Calculated properties

Crystal, Symmetry, measured, Theory, Result
matlockite (PbFCl), P4/nmm, "band gap 5.2 eV (single crystal, reflection spectroscopy)", DFT (PBE), computed band gap 3.41 eV
rutile-type iridium oxide, -, formation enthalpy -58 kcal/mol (298 K), SevenNet-0 (machine-learned potential), formation energy -0.79 eV per atom
MgGeN2, R3m, -, PET-MAD-S 1.6 (machine-learned potential), lowest optical phonon at the zone centre (negative if imaginary) 171.1 cm⁻¹
TiMo5Pt2, P-4m2, -, DFT (r2SCAN), density 12.27 g/cm³; mean distance to the nearest neighbour 2.541 Å; lattice constant a 4.984 Å; lattice constant c 5.001 Å; mean distance from the Ti site to its 14 nearest neighbours 2.899 Å